monoclinic BaCa3Ti4O12 (Pm, #6) | r2SCAN+rVV10 | volume per atom 12 Å³/atom
trigonal ZnCl2 (P3_121, #152) | r2SCAN+rVV10 | volume per atom 24 Å³/atom [experiment: ZnCl2 (P21/c): volume 25.10 Å³/atom (diffraction)]
BaGe2H (P4/nmm) | r2SCAN+rVV10 | volume per atom 22 Å³/atom
monoclinic Ag2ZnSiO4 (P2/c, #13) | r2SCAN meta-GGA | volume per atom 13 Å³/atom [experiment: Ag2ZnSiO4 (Pc): volume 12.98 Å³/atom (diffraction)]
cubic Cs3BiF6 (Fm-3m, #225) | HSE06 hybrid DFT | volume per atom 26 Å³/atom
hexagonal RbScO2 (P6_3/mmc, #194) | r2SCAN meta-GGA | volume per atom 15 Å³/atom [experiment: volume 14.63 Å³/atom (diffraction)]
cubic CoBe3 (Pm-3m, #221) | r2SCAN meta-GGA | volume per atom 8 Å³/atom
rhombohedral La2PSe (R-3m, #166) | r2SCAN+rVV10 | volume per atom 28 Å³/atom
hexagonal Zr2HgN (P6_3/mmc, #194) | r2SCAN meta-GGA | volume per atom 17 Å³/atom
orthorhombic Pt2Ge3 (Pnma, #62) | r2SCAN meta-GGA | volume per atom 18 Å³/atom
orthorhombic GeTe (Pnma, #62) | r2SCAN+D4 | volume per atom 29 Å³/atom [experiment: GeTe (Fm-3m): volume 27.16 Å³/atom (diffraction)]
NaRe3O9 (P4/mmm) | r2SCAN meta-GGA | volume per atom 12 Å³/atom
orthorhombic Hg4As2IBr (Pmma, #51) | r2SCAN+rVV10 | volume per atom 32 Å³/atom
HfSe2I2 (C2/m) | r2SCAN+rVV10 | volume per atom 32 Å³/atom
hexagonal Na3TeF (P6_3/mmc, #194) | r2SCAN meta-GGA | volume per atom 21 Å³/atom
SrZnSi2O6 (C2/c) | r2SCAN meta-GGA | volume per atom 12 Å³/atom
Na3Mg (Pm-3m) | r2SCAN meta-GGA | volume per atom 33 Å³/atom
rhombohedral Hf5H3 (R-3m, #166) | r2SCAN meta-GGA | volume per atom 15 Å³/atom
hexagonal TlTaS2 (P6_3/mmc, #194) | r2SCAN meta-GGA | volume per atom 22 Å³/atom
orthorhombic Co2NiBe2B (Cmcm, #63) | r2SCAN meta-GGA | volume per atom 9 Å³/atom
orthorhombic NaLiBr2 (Pmn2_1, #31) | r2SCAN meta-GGA | volume per atom 28 Å³/atom
tetragonal AgAl2SbTe2 (I-4m2, #119) | r2SCAN+rVV10 | volume per atom 30 Å³/atom
rhombohedral LiCuS (R-3m, #166) | HSE06 hybrid DFT | volume per atom 15 Å³/atom
monoclinic Li4CaSn4Te7 (P2_1/m, #11) | r2SCAN+rVV10 | volume per atom 29 Å³/atom
hexagonal BeNH (P6/m, #175) | r2SCAN+rVV10 | volume per atom 7 Å³/atom
hexagonal YbZnSi (P6_3/mmc, #194) | r2SCAN meta-GGA | volume per atom 19 Å³/atom
orthorhombic TiO(SO4) (Pnma, #62) | r2SCAN+rVV10 | volume per atom 12 Å³/atom [experiment: volume 12.95 Å³/atom (298 K, diffraction)]
rhombohedral MoZn9 (R-3m, #166) | DFT (PBEsol) | volume per atom 15 Å³/atom
tetragonal SrMg2WN4 (I-42m, #121) | r2SCAN meta-GGA | volume per atom 14 Å³/atom
monoclinic Be(N3)Cl (P2/c, #13) | r2SCAN meta-GGA | volume per atom 15 Å³/atom
HCl (P63/m) | r2SCAN+rVV10 | volume per atom 19 Å³/atom [experiment: HCl (Cmc21): volume 19.77 Å³/atom (diffraction)]
cubic Cs2AgIrF6 (Fm-3m, #225) | r2SCAN+rVV10 | volume per atom 17 Å³/atom